compound  space group  measured  functional  remark  result
orthorhombic HfZrTiN$_3$  #44  -  PET-OMat-S (machine-learned potential)  -  Hill-averaged shear modulus G$_H$ 133.6 GPa; Hill-averaged Young's modulus 339.9 GPa
monoclinic Si$_4$C$_2$SnGe  #6  -  GFN1-xTB (tight binding)  -  Hill-averaged shear modulus G$_H$ 51.53 GPa; Hill-averaged Young's modulus 132.1 GPa; highest phonon frequency at q = 0 for the cell used in the calculation 737.0 cm-1
trigonal TiTa$_7$Al$_2$C$_6$  #156  -  PET-OMat-S (machine-learned potential)  -  Hill-averaged shear modulus G$_H$ 147.5 GPa; Hill-averaged Young's modulus 362.0 GPa; C$_{11}$ 414.6 GPa; C$_{12}$ 124.1 GPa; C$_{13}$ 134.8 GPa; C$_{33}$ 373.9 GPa
monoclinic HfSnS$_2$Se$_2$  #6  -  PET-OMat-S+D3(BJ) (machine-learned potential)  -  Hill-averaged shear modulus G$_H$ 18.14 GPa; Hill-averaged Young's modulus 46.51 GPa; ν$_H$ 0.282
Sb4Se3Te3  C2/m  -  SevenNet-l3i5+D3(BJ) (machine-learned potential)  -  Hill-averaged shear modulus G$_H$ 16.29 GPa; Hill-averaged Young's modulus 42.18 GPa; ν$_H$ 0.294; polycrystalline longitudinal sound velocity 2.957 km/s; transverse elastic wave velocity in the polycrystal 1.597 km/s; Debye temperature from elastic wave velocities 173.2 K
zinc-blende GaP  -  shear modulus 55.3 GPa (isotropic average of measured elastic constants), Young's modulus 140 GPa, C11 140.5 GPa (298 K), C12 62.03 GPa (zinc blende, 300 K), C44 70.47 GPa (zincblende, single crystal, 300 K, n-type, 1-8e16 cm-3), Poisson's ratio 0.31 (single crystal)  LDA  -  Hill-averaged shear modulus G$_H$ 54.68 GPa; Hill-averaged Young's modulus 135.8 GPa; C$_{11}$ 139.1 GPa; C$_{12}$ 61.84 GPa; C$_{44}$ 69.04 GPa; ν$_H$ 0.242
Sc2PdPtSb2  P-4m2  -  MACE-MPA-0 (machine-learned potential)  -  Hill-averaged shear modulus G$_H$ 43.19 GPa; Hill-averaged Young's modulus 113.8 GPa; E$_{mix}$ (ref. ScPdSb and ScPtSb, both F-43m) 2.042 meV per atom; ν$_H$ 0.318; polycrystalline longitudinal sound velocity 4.454 km/s; transverse elastic wave velocity in the polycrystal 2.303 km/s
triclinic HfPbSi$_4$N$_8$  #1  -  SevenNet-l3i5 (machine-learned potential)  -  Hill-averaged shear modulus G$_H$ 83.40 GPa; Hill-averaged Young's modulus 211.3 GPa; highest phonon frequency at q = 0 for the cell used in the calculation 991.4 cm-1; E$_{mix}$ (ref. PbSi$_2$N$_4$ and HfSi$_2$N$_4$, both Cc) 5.388 meV per atom
trigonal Sc$_3$In$_5$BAl$_3$N$_{12}$  #157  -  PET-OMat-S (machine-learned potential)  -  Hill-averaged shear modulus G$_H$ 60.84 GPa; Hill-averaged Young's modulus 160.3 GPa; C$_{11}$ 245.9 GPa; C$_{12}$ 103.6 GPa; C$_{13}$ 94.52 GPa; C$_{33}$ 237.8 GPa
monoclinic CoNiAl$_2$  #4  -  PET-OMat-S (machine-learned potential)  -  Hill-averaged shear modulus G$_H$ 71.06 GPa; Hill-averaged Young's modulus 184.7 GPa; ν$_H$ 0.300; polycrystalline longitudinal sound velocity 6.520 km/s; transverse elastic wave velocity in the polycrystal 3.487 km/s; Debye temperature from elastic wave velocities 503.8 K
orthorhombic Pd$_2$GeSi  #31  -  PET-OMat-S (machine-learned potential)  -  Hill-averaged shear modulus G$_H$ 44.81 GPa; Hill-averaged Young's modulus 121.0 GPa; highest phonon frequency at q = 0 for the cell used in the calculation 347.9 cm-1
tetragonal HfZrGeSiO$_8$  #82  -  MACE-MPA-0 (machine-learned potential)  -  Hill-averaged shear modulus G$_H$ 90.38 GPa; Hill-averaged Young's modulus 238.0 GPa; C$_{11}$ 387.1 GPa; C$_{12}$ 158.7 GPa; C$_{13}$ 143.4 GPa; C$_{33}$ 300.2 GPa
low cristobalite (SiO$_2$)  -  shear modulus 39.1 GPa (α-cristobalite, 298 K, isotropic average), Young's modulus 65.2 GPa (Hill average of Brillouin-scattering elastic constants), C11 59.4 GPa (Brillouin scattering), C12 3.8 GPa (single crystal, Brillouin scattering), C13 -4.4 GPa (single crystal, Brillouin scattering), C33 42.4 GPa (single crystal, Brillouin scattering)  PBEsol  -  Hill-averaged shear modulus G$_H$ 39.55 GPa; Hill-averaged Young's modulus 59.69 GPa; C$_{11}$ 52.01 GPa; C$_{12}$ 3.47 GPa; C$_{13}$ -8.10 GPa; C$_{33}$ 43.80 GPa
cubic NiRu$_3$Al$_4$  #229  -  PBEsol  -  Hill-averaged shear modulus G$_H$ 112.6 GPa; Hill-averaged Young's modulus 286.3 GPa; highest phonon frequency at q = 0 for the cell used in the calculation 381.1 cm-1; E$_{mix}$ (ref. RuAl and NiAl, both Pm-3m) -40.23 meV per atom; ν$_H$ 0.271; polycrystalline longitudinal sound velocity 6.871 km/s
monoclinic GaAl$_5$As$_5$P  #6  -  GFN1-xTB (tight binding)  -  Hill-averaged shear modulus G$_H$ 30.10 GPa; Hill-averaged Young's modulus 78.38 GPa; highest phonon frequency at q = 0 for the cell used in the calculation 410.9 cm-1; E$_{mix}$ (ref. GaAl$_5$As$_6$ and GaAl$_5$P$_6$, both Pmm2) -11.99 meV per atom
tetragonal AlGaSb$_2$  #115  -  PBE  -  Hill-averaged shear modulus G$_H$ 29.35 GPa; Hill-averaged Young's modulus 73.21 GPa; E$_{mix}$ (ref. GaSb and AlSb, both F-43m) 3.169 meV per atom; ν$_H$ 0.247; polycrystalline longitudinal sound velocity 4.306 km/s; transverse elastic wave velocity in the polycrystal 2.496 km/s
rhombohedral Sc$_4$InN$_5$  #166  -  PET-MAD-S 1.6 (machine-learned potential)  -  Hill-averaged shear modulus G$_H$ 143.6 GPa; Hill-averaged Young's modulus 346.5 GPa; C$_{11}$ 408.1 GPa; C$_{12}$ 97.38 GPa; C$_{13}$ 87.56 GPa; C$_{33}$ 407.9 GPa
orthorhombic FeCoNi  #44  FeCoNi (fcc, Fm-3m): shear modulus 62.1 GPa, Young's modulus 162.3 GPa (tensile test)  MACE-MPA-0 (machine-learned potential)  -  Hill-averaged shear modulus G$_H$ 72.19 GPa; Hill-averaged Young's modulus 190.0 GPa
orthorhombic GaAlNP  #26  -  PET-OMAD-S (machine-learned potential)  -  Hill-averaged shear modulus G$_H$ 66.98 GPa; Hill-averaged Young's modulus 169.4 GPa; ν$_H$ 0.265; Vickers hardness (empirical model) 10.12 GPa; polycrystalline longitudinal sound velocity 7.303 km/s; transverse elastic wave velocity in the polycrystal 4.131 km/s
cubic ZnCd$_3$O$_4$  #215  -  PBE  doubtful  Hill-averaged shear modulus G$_H$ 21.82 GPa; Hill-averaged Young's modulus 61.04 GPa; ν$_H$ 0.399; polycrystalline longitudinal sound velocity 4.570 km/s; transverse elastic wave velocity in the polycrystal 1.876 km/s; Debye temperature from elastic wave velocities 252.9 K
monoclinic Ga$_4$Al$_4$N$_5$P$_3$  #6  -  SevenNet-0 (machine-learned potential)  -  Hill-averaged shear modulus G$_H$ 45.39 GPa; Hill-averaged Young's modulus 118.6 GPa; ν$_H$ 0.306; Vickers hardness (empirical model) 6.853 GPa
cubic MgCd$_3$O$_4$  #221  -  MACE-MPA-0 (machine-learned potential)  -  Hill-averaged shear modulus G$_H$ 51.42 GPa; Hill-averaged Young's modulus 135.9 GPa; ν$_H$ 0.322; polycrystalline longitudinal sound velocity 5.332 km/s; transverse elastic wave velocity in the polycrystal 2.735 km/s; Debye temperature from elastic wave velocities 389.4 K
monoclinic HfZrBr$_8$  #3  -  PET-OMAD-S+D3(BJ) (machine-learned potential)  -  Hill-averaged shear modulus G$_H$ 8.83 GPa; Hill-averaged Young's modulus 22.16 GPa; highest phonon frequency at q = 0 for the cell used in the calculation 282.6 cm-1; E$_{mix}$ (ref. ZrBr$_4$ and HfBr$_4$, both P2/c) -0.287 meV per atom; ν$_H$ 0.254
NaH  Fm-3m  -  r2SCAN+D4  -  Hill-averaged shear modulus G$_H$ 22.05 GPa; Hill-averaged Young's modulus 50.91 GPa; C$_{11}$ 50.14 GPa; C$_{12}$ 11.76 GPa; C$_{44}$ 24.19 GPa
monoclinic Cd$_2$ZnCuGe$_2$O$_8$  #6  -  MACE-MPA-0 (machine-learned potential)  -  Hill-averaged shear modulus G$_H$ 36.77 GPa; Hill-averaged Young's modulus 94.41 GPa; highest phonon frequency at q = 0 for the cell used in the calculation 604.9 cm-1; ν$_H$ 0.284; polycrystalline longitudinal sound velocity 4.349 km/s; transverse elastic wave velocity in the polycrystal 2.389 km/s
orthorhombic Nb$_2$Al$_5$Ga  #21  -  MACE-MPA-0 (machine-learned potential)  -  Hill-averaged shear modulus G$_H$ 112.1 GPa; Hill-averaged Young's modulus 272.7 GPa; highest phonon frequency at q = 0 for the cell used in the calculation 360.7 cm-1; E$_{mix}$ (ref. NbGa$_3$ and NbAl$_3$, both I4/mmm) -4.724 meV per atom; ν$_H$ 0.217; polycrystalline longitudinal sound velocity 7.689 km/s
tetragonal In$_4$Sb$_2$AsP  #111  -  PBE  doubtful  Hill-averaged shear modulus G$_H$ 19.11 GPa; Hill-averaged Young's modulus 50.05 GPa; ν$_H$ 0.309; Vickers hardness (empirical model) 2.886 GPa; polycrystalline longitudinal sound velocity 3.638 km/s; transverse elastic wave velocity in the polycrystal 1.912 km/s
rhombohedral Al$_7$GaTe$_4$Se$_4$  #160  -  PET-OMat-S+D3(BJ) (machine-learned potential)  -  Hill-averaged shear modulus G$_H$ 15.87 GPa; Hill-averaged Young's modulus 39.72 GPa; C$_{11}$ 77.43 GPa; C$_{12}$ 20.95 GPa; C$_{13}$ 8.51 GPa; C$_{33}$ 33.08 GPa
cubic V$_3$MoCo$_4$Si$_4$  #215  -  PET-OMat-S (machine-learned potential)  -  Hill-averaged shear modulus G$_H$ 98.96 GPa; Hill-averaged Young's modulus 253.9 GPa; highest phonon frequency at q = 0 for the cell used in the calculation 392.6 cm-1; E$_{mix}$ (ref. VCoSi and MoCoSi, both F-43m) -28.21 meV per atom
rhombohedral PbSnSTe  #160  -  PET-OMat-S (machine-learned potential)  doubtful: the cell is unstable against strain in DFT  Hill-averaged shear modulus G$_H$ 12.32 GPa; Hill-averaged Young's modulus 32.99 GPa; C$_{11}$ 62.15 GPa; C$_{12}$ 29.46 GPa; C$_{13}$ 25.60 GPa; C$_{33}$ 35.78 GPa
monoclinic Y$_2$Sc$_2$AlInN$_6$  #5  -  SevenNet-0 (machine-learned potential)  -  Hill-averaged shear modulus G$_H$ 80.26 GPa; Hill-averaged Young's modulus 209.0 GPa; highest phonon frequency at q = 0 for the cell used in the calculation 630.7 cm-1; E$_{mix}$ (ref. YScInN$_3$ and YScAlN$_3$, both Imm2) -0.246 meV per atom
cubic K$_2$TaBiO$_6$  #225  -  SevenNet-l3i5 (machine-learned potential)  -  Hill-averaged shear modulus G$_H$ 86.45 GPa; Hill-averaged Young's modulus 211.1 GPa; highest phonon frequency at q = 0 for the cell used in the calculation 805.6 cm-1; ν$_H$ 0.221; polycrystalline longitudinal sound velocity 6.023 km/s; transverse elastic wave velocity in the polycrystal 3.604 km/s